Simulation summary

1. BaAu₂P₄ (Fddd), -1% (010) biaxial strain: HISS calculated smallest direct gap 1.387 eV, energy relative to the unstrained cell 0.845 meV/atom, mean in-plane stress, positive in tension -0.580 GPa
2. MnCoZn4 (P4/mmm), -3% uniaxial strain along [100]: PET-OMat-S (machine-learned potential) lowest optical phonon at the zone centre (negative if imaginary) 69.75 cm⁻¹
3. ordered GaP₀.₂₅As₀.₅Sb₀.₂₅ (I4̄): HSE06 hybrid DFT calculated smallest direct gap 1.227 eV
4. ordered Zn₀.₄Cd₀.₆S₀.₄Te₀.₆ (Imm2): DFT (PBEsol) bulk modulus 51 GPa
5. La₂PdZnAs₂O₂ (P4̄m2), uniaxially strained by +0.8% along [100]: r2SCAN meta-GGA volume 18.8 Å³/atom
6. CsCl-type VRu: DFT (PBEsol) transverse speed of sound in a polycrystal 3.048 km/s, elastic Debye temperature 433.1 K
7. MAX-phase Zr₂InN, +2% (112̄0) biaxial strain: HSE12 density of states within about 0.2 eV of the Fermi level 0.322 states/eV per atom, energy relative to the unstrained cell 12.72 meV/atom, mean in-plane stress, positive in tension 5.726 GPa
8. Bi₃AsSe₆ (R3m), +2% (0001) biaxial strain: r²SCAN+D3(BJ) energy relative to the unstrained cell 6.174 meV/atom, mean in-plane stress, positive in tension 1.769 GPa
9. ZrTaVSi6 (P2): r2SCAN meta-GGA electron-phonon coupling constant λ 0.251, electrons' mean free path at 300 K 13.64 nm
10. HfIrAu₂ (P4/mmm): HSE06 hybrid DFT density of states within about 0.2 eV of the Fermi level 0.503 states/eV per atom, mean Fermi velocity 4.300 10⁵ m/s
11. ordered Rb₀.₂₅K₀.₇₅AgSe (I4mm): DFT (PBEsol) (remark: doubtful) hole mass (harmonic mean over directions) 0.278 m_e
12. Ti₂NbC (C2/m): r2SCAN meta-GGA (remark: without LO-TO splitting) top optical phonon 644 cm-1
13. CaAg2P (Cm): HISS volume 22.8 Å³/atom
14. LuScAsTe (R3m): r2SCAN meta-GGA volume 24.1 Å³/atom
15. SiC (P6̄m2): rev-vdW-DF2 volume 13.8 Å³/atom; vs measured: SiC (R3m): volume = 10.33 Å³/atom (diffraction)
16. ordered Mg₀.₆Zn₀.₄Se (I4̄m2): r2SCAN meta-GGA mean electron mass 0.18 m_e
17. SnSi3 (R3m), +1.6% biaxial strain in the (0001) plane: GW (G₀W₀@HSE06) calculated band gap 0.92 eV
18. AuLi2Zn (F-43m): r2SCAN meta-GGA volume 14.6 Å³/atom
19. ordered In₀.₅Ga₀.₅Y₂Sb₃ (Cm): DFT-LDA (remark: doubtful: it includes the strain energy of another functional's geometry) energy of formation -0.51 eV/atom
20. TiMoSi2 (Pmn21): PBEsol+DMFT largest lasting moment of a d shell in the paramagnet 0.151 μB, largest instantaneous moment of a d shell 1.716 μB, mass enhancement of the quasiparticles 1.149
21. CsC₂N₂Br (R3̄m): PET-MAD-S 1.6 (machine-learned potential) energy of formation -0.02 eV/atom
22. CuAu-ordered CuAlSe2 (P-4m2), +1.6% uniaxial strain along [110], other dimensions held: vdW-DF-cx uniaxial stress, positive in tension 1.081 GPa
23. CsTlIn2I4 (P2/m): mTASK calculated band gap 3.80 eV
24. CaLaZn₂As₂ (P3̄m1): r²SCAN+SOC (remark: doubtful: the average over energy may be far from the value at the Fermi level itself, and can even change the other way) density of states within about 0.2 eV of the Fermi level 0.496 states/eV per atom